| Formula | Symmetry | System | Theory | Volume [Å³ per atom] | measured |
|---|---|---|---|---|---|
| cubic ordered Zn0.25Cd0.75S | P-43m | - | PET-OMAD-S (machine-learned potential) | 23.2 | - |
| rhombohedral ordered Ge0.8Sn0.2 | R3m | - | r2SCAN | 25.3 | - |
| tetragonal CaY2Cu2Au | I4mm | - | MACE-MPA-0 (machine-learned potential) | 22.6 | - |
| tetragonal BaZnGa3 | I-4m2 | - | HSE06 | 22.3 | - |
| SiH3Cl | Cmc21 | at 4 GPa | PET-OMAD-S+D3(BJ) (machine-learned potential) | 11.4 | - |
| rhombohedral KLu2NbO6 | R3 | - | HSE06 | 14.1 | - |
| orthorhombic ordered Cs0.5Na0.5MgAs0.5P0.5 | Imm2 | - | LDA | 26.3 | - |
| tetragonal silicon disulfide | - | - | LDA | 20.7 | volume 21.34 Å³/atom (diffraction) |
| CsHS | P21/m | - | PBEsol | 29.5 | - |
| monoclinic NaCrTiS4 | Cm | at 10 GPa | PBEsol | 16.2 | - |
| hexagonal La2Ni2SiP | P-6m2 | - | r2SCAN | 19.9 | - |
| cubic LaC | I-43m | - | r²SCAN+D4 | 29.2 | - |
| TlIrS2 | R-3m | - | r2SCAN | 20.6 | - |
| InGaN2 | P-4m2 | at 5 GPa | PBEsol | 12.9 | - |
| hexagonal Zr6HfAl | P-6m2 | - | HSE06 | 22.3 | - |
| HfNi2Ga | Fm-3m | - | LDA | 13.1 | volume 13.81 Å³/atom (diffraction) |
| trigonal GaAl3N3P | P3m1 | - | rVV10 | 13.9 | - |
| trigonal ordered GeS1.25Te0.75 | P3m1 | - | LDA | 21.3 | - |
| orthorhombic ScHf4Ti | Amm2 | - | MS2 | 21.1 | - |
| rhombohedral SrNiF6 | R-3m | - | PET-OMAD-S (machine-learned potential) | 12.1 | volume 12.02 Å³/atom (diffraction) |
| CaSc2In3 | P2/m | - | r2SCAN | 24.3 | - |
| orthorhombic Sr2Ag2AsPO8 | Amm2 | - | PBEsol+D3(BJ) | 14.1 | - |
| orthorhombic ordered Ni2Ga0.5Al0.5Sn | Pmmm | - | HSE06 | 13.6 | - |
| Na4Ta3NbO12 | Im-3m | - | vdW-DF2 | 13.0 | - |